Simulation summary

CuScSeTe (R3m) (-1.5% uniaxial strain along [11-20]) was studied in B3PW91, where its calculated lowest direct bandgap equals 1.978 eV.
Within r²SCAN, Li14MnCuO9 (P3) (+3% biaxial strain in the (0001) plane) is found to have a lattice parameter along the a axis of 5.920 angstrom, a c-axis length of 7.764 angstrom, a volumetric mass density of 2.534 g/cm³, a ⟨d$_{NN}$⟩ of 1.921 angstrom, a first-shell Li bond distance (max.) of 2.535 angstrom and an out-of-plane strain normal to (0001) of -2.181 %.
S1 Te7 W4 (Pm) (biaxially strained by -0.75% in the (001) plane) was studied in HSEsol, where its DOS within ~0.4 eV of E$_F$ equals 0.137 states/eV per atom.
Al3 As2 Ga3 Sb4 (P3m1) was studied in SG4, where its C44 equals 23.64 GPa, its Poisson's ratio (Hill) equals 0.284, its Vickers hardness predicted by an empirical model equals 4.351 GPa, its polycrystalline longitudinal sound velocity equals 4.470 km s⁻¹, its transverse sound velocity v$_t$ of the polycrystalline aggregate equals 2.453 km s⁻¹ and its elastic-constant Debye temperature T$_D$ equals 272.1 K.
cubic double perovskite Ba$_2$GdNbO$_6$ was studied in HSE06, where its largest on-site spin moment equals 6.831 Bohr magnetons.
RuCoNiCu2Al5 (Amm2) (-2.4% uniaxial strain along [001]) was studied in PET-OMat-S (machine-learned potential), where its strain-induced change in total energy equals 4.777 meV per atom and its tension-positive uniaxial stress equals -4.905 GPa.
Within PBEsol, Na$_2$CdMnCl$_6$ (sodium cadmium manganese chloride) (R3) is found to have an atomic volume of 23 Å³ per atom.
Within PBEsol, Sc4PdPt2Ga (R-3m) is found to have a DOS within ~0.2 eV of E$_F$ of 0.612 states/eV per atom, a Voigt–Reuss–Hill shear modulus of 39.50 GPa, an aggregate Young's modulus Y (VRH) of 107.4 GPa, a C11 of 194.2 GPa, a C12 of 100.2 GPa and a C13 of 87.81 GPa.
V$_4$CuNi$_3$ intermetallic (Fmm2) (biaxially strained by +1.5% in the (001) plane) was studied in TM, where its calculated band-gap energy equals 0.0 eV.
Within SevenNet-0 (machine-learned potential), MoRh6Ga (P4/mmm) (remark: without LO-TO splitting) is found to have a highest Γ-point phonon frequency of 216 cm-1.
Within PBEsol, Cs$_2$KTiF$_6$ (cesium potassium titanium fluoride) (Fm$\bar{3}$m) (biaxially strained by -0.75% in the (111) plane) is found to have a calculated band-gap energy of 0.0 eV.
Within rev-vdW-DF2, S3 Se3 Sn1 Ti1 Zr1 (R3) is found to have an atomic volume of 23 Å³ per atom.
ScTi$_2$MnO$_6$ (scandium titanium manganese oxide) (R3) was studied in r²SCAN, where its volumetric mass density equals 4.449 g/cm³, its ⟨d$_{NN}$⟩ equals 1.979 angstrom, its lattice parameter along the a axis equals 5.221 angstrom, its c-axis length equals 13.83 angstrom and its average Mn-site bond length (6 nearest neighbors) equals 2.195 angstrom.
Within r²SCAN, Ta$_2$NiAs (tantalum nickel arsenide) (P2$_1$/m) is found to have a DOS within ~0.2 eV of E$_F$ of 0.476 states/eV per atom.
Within r²SCAN, As2 Ba2 O1 Zn2 (I4/mmm) is found to have an atomic volume of 23 Å³ per atom.
Within PBEsol+D3(BJ), CdHg4Se3STe (C2221) (-2% biaxial strain in the (010) plane) is found to have a calculated band-gap energy of 0.0 eV.
Within SevenNet-0 (machine-learned potential), monoclinic YMn₃In₉ (C2/m, No. 12) is found to have a ΔH$_f$ of 0.0 eV per atom.
Within SevenNet-0 (machine-learned potential), C3 Mn1 N3 Rb1 (Fm$\bar{3}$m) is found to have an atomic volume of 16 Å³ per atom. Experiment gives C3 Mn1 N3 Rb1 (P21/c) a volume of 17.48 Å³/atom (293 K, diffraction).
CsSb (cesium antimonide) (P2$_1$/c) was studied in HSE06@PBE, where its calculated band-gap energy equals 1.0 eV. Measurements on CsSb (P212121) find a band gap of 0.8 eV.
Cr$_3$Ru$_5$B$_2$ (chromium ruthenium boride) (P4/mbm) was studied in PBE, where its lattice parameter along the a axis equals 9.166 angstrom and its c-axis length equals 2.889 angstrom.
Within r²SCAN, Ag1 F1 Pb1 Te1 (P4/nmm) is found to have a C33 of 66.32 GPa, a C44 of 20.43 GPa, a Poisson's ratio (Hill) of 0.343, a polycrystalline longitudinal sound velocity of 3.126 km s⁻¹, a transverse sound velocity v$_t$ of the polycrystalline aggregate of 1.528 km s⁻¹ and an elastic-constant Debye temperature T$_D$ of 180.7 K.
C$_{38}$H$_{40}$Cl$_6$N$_6$O$_2$S$_2$ (P$\bar{1}$) (P = 1 GPa) was studied in rVV10, where its first-shell Cl bond distance (max.) equals 1.788 angstrom.
SrCaAg2AsP (P-3m1) (-1.5% biaxial strain in the (0001) plane) was studied in PBEsol, where its strain-induced change in total energy equals 6.104 meV per atom and its average of the two in-plane principal stresses (tension taken as positive) equals -2.981 GPa.
Within SCAN+rVV10, LiNbS$_3$ (lithium niobium sulfide) (R$\bar{3}$) is found to have a directionally averaged hole effective mass (harmonic mean) of 0.898 m0.
BaNiPdP$_4$ (barium nickel palladium phosphide) (I$\bar{4}$m2) (-1.5% [100] uniaxial strain, lateral dimensions fixed) was studied in SevenNet-l3i5 (machine-learned potential), where its strain-induced change in total energy equals 2.020 meV per atom and its tension-positive uniaxial stress equals -2.339 GPa.
cotunnite HfO2 (Pnma) (-3% biaxial strain in the (001) plane) was studied in HSE06, where its calculated lowest direct bandgap equals 4.838 eV. In experiments on unstrained HfO2 (monoclinic, P21/c), the smallest direct gap is 5.61 eV (powder, 300 K, diffuse reflectance).
Within AM05, Y2Hf3NbRh6 (I4mm) (remark: doubtful: it includes the strain energy of another functional's geometry) is found to have a ΔH$_f$ of -0.7 eV per atom.
C$_6$H$_{11}$NO$_2$ (P$\bar{1}$) (+1.5% [010] uniaxial strain, lateral dimensions fixed) was studied in rVV10 (remark: doubtful: a label or description may not fit the structure that was computed), where its calculated lowest direct bandgap equals 4.727 eV.
Within GW (G₀W₀@r2SCAN), Ga1 Si1 Te3 (C2/m) is found to have a calculated lowest direct bandgap of 0.887 eV.
Within HSE06, RbPbRhF$_6$ (rubidium lead rhodium fluoride) (F$\bar{4}$3m) (P = 4 GPa) is found to have a calculated band-gap energy of 4.3 eV.
Sc9Al3O2 (P-3m1) was studied in MACE-MPA-0 (machine-learned potential), where its C44 equals 42.65 GPa, its Poisson's ratio (Hill) equals 0.233, its polycrystalline longitudinal sound velocity equals 6.510 km s⁻¹, its transverse sound velocity v$_t$ of the polycrystalline aggregate equals 3.843 km s⁻¹ and its elastic-constant Debye temperature T$_D$ equals 479.7 K.
Within SCAN, 1T-NbSe2 (P-3m1) (remark: doubtful: it includes the strain energy of another functional's geometry) is found to have a ΔH$_f$ of -0.9 eV per atom.